Simulation summary

formula & space group & system & method & remark & V/N [A^3/atom] & observed \\
\hline
CsKZrF6 & P312 & -4.5% biaxial strain in the (10-10) plane & r²SCAN & - & 22 & - \\
NaInSe2 & C2 & - & r²SCAN & - & 26 & NaInSe2 (R-3m): volume = 23.79 Å³/atom (diffraction) \\
Hf2Co & P-3m1 & - & MS1 & - & 17 & - \\
RuNO2F6 & Cmmm & at 6 GPa & rVV10 & doubtful: it relaxed to a cell whose proportions differ from the given one's by over 8% & 11 & - \\
CdMnIn$_2$F$_6$ & #225 & - & MACE-MPA-0 (machine-learned potential) & not the ground state & 17 & - \\
NbAl3 & P4/mmm & - & OFR2 & - & 16 & - \\
CuPdCa$_2$P$_2$ & #187 & - & HSE & - & 19 & - \\
In$_3$LiP$_2$Se$_2$ & #115 & - & OFR2 & - & 25 & - \\
PtS & #84 & -3% uniaxial deformation along [110] & GFN1-xTB (tight binding) & - & 18 & unstrained PtS (P42/mmc): volume = 18.36 Å³/atom (diffraction) \\
ordered ZrIn$_{0.5}$Al$_{0.5}$ & #123 & +0.5% (100) biaxial strain & PET-MAD-S 1.6 (machine-learned potential) & - & 21 & - \\
Ni$_4$Pt$_2$CoFe & #21 & - & EAM (force field) & - & 12 & - \\
HfV2Mn & Immm & - & HSEsol & - & 14 & - \\
ThNa$_2$Br$_6$ & #162 & - & DFT-LDA & - & 31 & - \\
CuTiB & #63 & - & BEEF-vdW & - & 11 & - \\
PtAl4 & I4/mmm & - & EAM (force field) & - & 16 & - \\
ScTaTiFe3 & I4/mmm & - & PET-OMat-S (machine-learned potential) & - & 14 & - \\